compound, space group, system, method, remark, result, experiment
PdRu, P4/mmm, -, PET-OMat-S (machine-learned potential), -, shear modulus (Hill average) 115.3 GPa; Young's modulus (Hill average) 295.1 GPa; elastic constant C11 364.6 GPa; elastic constant C12 147.4 GPa; elastic constant C13 164.4 GPa; elastic constant C33 324.4 GPa, -
NbW3S8, -, "sheet, uniaxial Δa/a0 = +1.2%, with a the shortest lattice vector", PBEsol, -, "density of states within about 0.2 eV of the Fermi level 0.293 states/eV per atom; energy relative to the unstrained cell 1.515 meV/atom; uniaxial stress, positive in tension 1.535 N/m", -
Cs2TeCl3Br3, R3m, -, r²SCAN+rVV10, -, hole mass (harmonic mean over directions) 1.691 m_e, -
ordered Ga0.75Al0.25P0.5As0.5, Cm, "ε_[001] = +1.5%, uniaxial", r²SCAN+D4, without LO-TO splitting, top optical phonon 437 cm-1, -
ReAsF, P-6m2, at 0.5 GPa, optB86b-vdW, -, density of states within about 0.2 eV of the Fermi level 0.723 states/eV per atom, -
HfSiO4, Cmmm, at 6 GPa, HSE06@PBE, -, computed smallest direct gap 3.801 eV, -
body-centered cubic Nb, -, -, PBEsol, -, density of states within about 0.2 eV of the Fermi level 1.544 states/eV per atom; mean Fermi velocity 5.535 10⁵ m/s, -
Cd2HgTe3, I-4m2, -, vdW-DF2, -, elastic constant C44 13.88 GPa; Poisson's ratio (Hill average) 0.365; longitudinal speed of sound in a polycrystal 2.763 km/s; transverse speed of sound in a polycrystal 1.274 km/s; elastic Debye temperature 125.2 K, -
ordered Sn2.5Ge0.5C2, R3m, +1.5% (0001) biaxial strain, LDA, -, density of states within about 0.2 eV of the Fermi level 0.145 states/eV per atom, -
BaCdOS, Cmcm, -, MACE-MPA-0 (machine-learned potential), -, bulk modulus 56 GPa, -
ordered Hg0.25Cd0.75S0.75Se0.25, P3m1, -, PBEsol, -, volume 25.8 Å³/atom, -
YPd3N2I2, Cc, -4.5% (001) biaxial strain, r2SCAN, -, density of states within about 0.4 eV of the Fermi level 0.390 states/eV per atom, -
cubic Ag2O, Pn-3m, -0.8% biaxial strain in the (110) plane, PBEsol, without LO-TO splitting, top optical phonon 571 cm-1, "unstrained Ag2O (Pn-3m): highest zone-centre phonon 540 cm⁻¹ (powder, 300 K, far-infrared absorption)"
Si2CGe, P-4m2, +1% biaxial strain in the (001) plane, LDA, -, computed band gap 0.00 eV, -
HfPtSe2Te2, -, "sheet, isotropic in-plane strain of +0.75%", PBEsol, doubtful, electron affinity 4.64 eV, -
Hf3V2N5, Immm, at the lattice parameters of Ti3V2N5, LAK, -, density of states within about 0.2 eV of the Fermi level 0.604 states/eV per atom, -
ordered TaNbCTe0.5S0.5, Pmm2, "ε_[010] = +2%, uniaxial", RPBE, -, volume 15.5 Å³/atom, -
BaSr2Zr3O9, P-3m1, -, r2SCAN, -, lowest optical phonon at the zone centre (negative if imaginary) -127.5 cm⁻¹, -
Al7PAs5Sb, R3m, -, PBEsol, doubtful: the gap is so narrow that the bands may be inverted, hole mass (harmonic mean over directions) 0.283 m_e, -
SnSSe, P2/m, "ε_[001] = +1%, uniaxial", SevenNet-l3i5+D3(BJ) (machine-learned potential), -, volume 24.6 Å³/atom, -
CoPt2Ni, R3m, -, rSCAN, -, net moment 0.81 μB/atom, -
ScInGeS, P3m1, -, r²SCAN+rVV10, -, lowest optical phonon at the zone centre (negative if imaginary) 75.40 cm⁻¹, -
ordered LiTa0.5Nb0.5O3, R-3, +2.4% (0001) biaxial strain, PBE, -, computed band gap 2.71 eV, -
ordered YSc1.5Ga0.5N3, Cm, -, MACE-MPA-0+D3(BJ) (machine-learned potential), -, volume 12.1 Å³/atom, -